Compound  Symmetry  Case  measured  Method  Remark  Result
KLaInTaO6  P4mm  -  -  MACE-MPA-0 (machine-learned potential)  -  formation energy -2.72 eV/atom
lead dichloride (PbCl2)  P-3m1, no. 164  -  PbCl2 (Pnma): volume = 25.91 Å³/atom (diffraction)  DFT (LDA)  -  volume 28.5 Å³/atom
Sc5GaN6  P-3m1  -  -  DFT-PBE  doubtful: the gap is so narrow that the bands may be inverted  hole mass (harmonic mean over directions) 0.614 m_e
Sr2PtTeO6  C2/m  -  -  SevenNet-l3i5 (machine-learned potential)  -  volume 16.6 Å³/atom
BeGeCTe  I2_12_12_1, no. 24  under biaxial strain of -1.5% in the (010) plane  -  DFT-PBEsol  -  volume 16.4 Å³/atom
YInGa4N6  Cm, no. 8  under biaxial strain of +3.6% in the (010) plane, other dimensions fixed  -  DFT-PBE  -  energy relative to the unstrained cell 33.09 meV/atom; mean in-plane stress, positive in tension 10.41 GPa
cubic rubidium germanium iodide  -  in the CsGeI3 lattice  -  PBEsol+D3  -  calculated band gap 0.43 eV
MnCo3  P4/mmm, no. 123  -  -  MEAM (force field)  without LO-TO splitting  highest zone-center phonon 248 cm-1
YGaSi  P-62m  -  -  SevenNet-l3i5 (machine-learned potential)  -  volume 20.1 Å³/atom
lanthanum vanadite (LaVO3)  Pm-3m, no. 221  -  volume = 11.96 Å³/atom (diffraction)  PET-OMat-S (machine-learned potential)  -  volume 12.4 Å³/atom
dhcp gold  -  -  -  DFT-PBEsol  doubtful  mean Fermi velocity 13.03 10⁵ m/s
gupeiite (triiron silicide)  -  -  ordered moment = 2.2 μB (D0_3 (AlFe3 type), for Fe, 0 K, C site)  DFT-r2SCAN  -  density of states within about 0.2 eV of the Fermi level 0.668 states/eV per atom; mean Fermi velocity 4.213 10⁵ m/s; spin polarisation near the Fermi level -28.29 %; largest spin moment on one atom 2.607 μB
ordered Hf0.75Zr0.25SSe  P3m1, no. 156  -  -  PET-OMat-S+D3(BJ) (machine-learned potential)  -  volume 23.0 Å³/atom
PbSi5C6  P31m, no. 157  -  -  PET-OMat-S (machine-learned potential)  -  bulk modulus 183 GPa
stannic oxide (SnO2)  Fd-3m, no. 227  -  SnO2 (P42/mnm): shear modulus = 101.8 GPa (single crystal, average of measured elastic constants), Young's modulus = 263 GPa (298 K)  DFT-PBE  -  shear modulus (Hill average) 13.93 GPa; Young's modulus (Hill average) 39.38 GPa; elastic constant C11 84.74 GPa; elastic constant C12 71.44 GPa; elastic constant C44 22.75 GPa
Ge3BiSb5Te12  -  freestanding sheet  -  DFT-r2SCAN  -  formation energy -0.10 eV/atom